First-principles data

BeSiO3 (space group Ibam), temperature: 300 by Boltzmann equation in r2SCAN -> orientation-averaged phonon thermal conductivity at 300 K from r²SCAN Boltzmann transport calculations 31.49 W/(m K), lowest directional κ_L at 300 K (r2SCAN) 25.9 W/(m K), lattice thermal conductivity anisotropy ratio κ_max/κ_min at 300 K (BTE, r2SCAN) 1.48, average phonon broadening relative to mode frequency at 300 K from the BTE with the r2SCAN functional 0.81 %, coherence fraction κ_C/(κ_P + κ_C) at 300 K from r2SCAN BTE calculations 1.56 %
Ho3AsSeS (space group C2/m) by r2SCAN+rVV10 -> plasma energy (minimum over polarisation directions) 4.59 eV, intermediate-to-maximum principal plasma frequency ratio 0.98, flat-surface solar absorptance 40 %, visible light transmittance of a film 10 nm thick 86 %, plasmonic quality factor −ε_1/ε_2 at 633 nm 1.22, reflectance at 633 nm 52 %
Ba₄Sr₇GaSb₉ (space group Iba2) by r2SCAN+rVV10 -> E_form -1.20 eV/atom
B2 ScCo by r2SCAN -> density ρ 5.58 g/cm³, signed distance to the hull of all other phases (positive above) -77 meV/atom, crystal binding energy relative to isolated atoms 4.67 eV/atom, electronic density of states at the Fermi level N(E_F) 0.28 per eV per atom
HgAs₂O₆ (space group P3̄1m), temperature: 300, grain: 50, mass of: Hg, mass: 24.0 by Boltzmann equation in PET-MAD, on a structure that the potential relaxed and DFT didn't, with Hg's mass set to 24 -> direction-averaged lattice thermal conductivity κ_lat at 300 K from the phonon BTE with a machine learning potential and one element's atomic mass altered 13.71 W/(m K), maximum directional κ_lat at T = 300 K from the phonon BTE with an ML potential and an artificial mass for one element 17.85 W/(m K), smallest eigenvalue of κ_lat (MLIP, phonon BTE, T = 300 K, one element's mass altered) 5.44 W/(m K), lattice thermal conductivity anisotropy ratio κ_max/κ_min at 300 K (BTE, machine-learned potential, one element's mass changed) 3.28, average isotopically pure lattice thermal conductivity at 300 K (BTE, machine-learning potential, atomic mass of one element changed) 13.73 W/(m K), average fractional linewidth Γ/ω at T = 300 K from the ML-potential phonon BTE with a fictitious mass for one atomic species 1.28 %
ZnSi2PN5 (space group P21), (20-1) surface by r2SCAN -> surface energy γ 1.61 J/m²
AgCdInS₃ (space group Cm) by AMSET without the carriers' screening of phonons (r2SCAN's bands fitted to HSE06's, with spin-orbit coupling) -> polar optical phonon (POP) fraction of intrinsic electron scattering at 600 K 93 %, thermoelectric power factor (PF) anisotropy ratio, best/worst axis, with electron doping optimised for the best axis (AMSET, T = 600 K) 1.1, peak n-type thermoelectric power factor S²σ at 600 K along the most favorable axis, from AMSET 4.4 μW/(cm K²), electrical conductivity at an electron concentration of 10¹⁹ cm⁻³ and 600 K (AMSET) 125 S/cm, electron drift mobility μ computed using AMSET at a carrier density of 10¹⁹ cm⁻³ and 600 K 78 cm2/V·s
beta-SrCN₂ by DD-r2SCANH with spin-orbit coupling -> DD-r2SCANH minimum direct gap minus fundamental gap 1.01 eV
Ti7O11 (space group C2/m) by r2SCAN (remark: the magnetic order is undecided) -> largest atomic magnetic moment 0.31 Bohr magnetons, saturation magnetic polarisation J_s 0.00 T, absolute value of the spin polarization at E_F 0.00 %
CsGaTe₂ (space group C2/c) by r2SCAN+rVV10 -> calculated energy band gap 1.82 eV
gamma-Mg₂GeO₄, wavelength: 589 by HSE06 with independent particles, at long wavelengths -> static refractive index (HSE06, independent-particle approximation) 1.72, long-wavelength birefringence in the independent-particle approximation with HSE06 bands 0.000; vs experimental value: refractive index = 1.768 (spinel, at 589 nm)
Cu₂B₂TeSe₃ (space group P2₁) by HSE06 -> E_form -0.15 eV/atom
In2Te3 (space group P63mc) by optB86b-vdW -> atomic volume 30.9 Å^3/atom; vs experimental value: In2Te3 (F-43m): volume = 35.18 Å³/atom (diffraction)
HgZnTe₂ (space group Pna2₁) by r2SCAN+rVV10 -> magnetic moment per atom 0.00 μ_B/atom
KDyS2 (space group R-3m) by r2SCAN (remark: 4f moments left out) -> magnetic moment per atom 0.00 μ_B/atom
Ti₃O₅ (space group Cmcm) by r2SCAN, for the best-conducting or the mean polarisation (remark: above a zero of ε1 at 1.14 eV that is too damped to count) -> lowest plasmon energy ħω_p (highest-conductivity or averaged polarization) 11.85 eV